crystal  symmetry  case  measured  functional  remark  result
O3-type NaCrS2  R-3m  (11-20) surface, 5.3 Å film  -  HSEsol  -  net magnetic moment μ 0.58 μB/atom
InGaAlAs3  Imm2  (010) face, thickness t = 10.4 Å  -  PBE0@PBE  -  valence band maximum below the vacuum level 5.70 eV
CdSiBi2  I-42d  (110) surface, 9.2 Å film  -  PBEsol  -  vacuum work function 4.20 eV
ω-titanium  -  (11-20) face, thickness t = 11.3 Å  Ti (hcp, P63/mmc): work function = 4.33 eV  PBE  -  vacuum work function 4.42 eV
CuZnAl4  I422  (100) face, thickness t = 9.3 Å  -  AM05  -  surface energy γ 1.38 J/m²
Cd2Zn3Se3Te2  Cm  -  -  HSE06  -  theoretical maximum bandgap in the neighbourhood of the Fermi energy 0.949 eV; theoretical energy gap between occupied and unoccupied states 0.949 eV
ordered Mg0.5Cd0.5Se  I-42d  (110) face, thickness t = 8.5 Å  -  PBE+D3(BJ)  doubtful: it includes the strain energy of another functional's geometry  surface energy γ 0.58 J/m²
Sc2In2AlN5  C2/m  -  -  r2SCAN  -  formation energy per atom -1.06 eV atom⁻¹
ordered Ni2Ge0.5Si0.5  Pmn21  Va_Ni (q = 0) center (site 2 of 4), 24-atom cell, μ_i = μ_i(pure element)  -  PET-OMat-S (machine-learned potential)  -  defect formation enthalpy ΔH_f 1.04 eV
ordered InSe0.75S0.25  C2/m  sheet, 2 layers thick  -  revPBE+D3  -  electron affinity 4.13 eV
InGaS3  R3c  (11-20) surface, 9.5 Å film  -  PBEsol+D3(BJ)  -  electron affinity 5.18 eV
ilmenite lithium niobate  -  (0001) face, thickness t = 9.4 Å  bulk LiNbO3 (R3c): smallest direct gap = 4.12 eV (optical absorption)  optB88-vdW  -  theoretical direct band gap 3.990 eV
PdNiGeSi  Pmn21  (010) face, thickness t = 10.9 Å  -  PBEsol  -  surface energy γ 1.61 J/m²
PbHfNP  R3m  -  -  PBE+D3(BJ)  -  mean density of states in a window of roughly ±0.2 eV centred on E_F 0.296 states/eV per atom; avg. Fermi velocity v_F 4.251 10⁵ m/s
Si5C  C2/m  Va_Si (q = 0) center (site 3 of 5), 24-atom supercell  -  PBEsol  -  mean density of states in a window of roughly ±0.4 eV centred on E_F 0.232 states/eV per atom
Sc3CoC4  Immm  (100) face, thickness t = 8.5 Å  -  PBEsol  -  vacuum work function 3.94 eV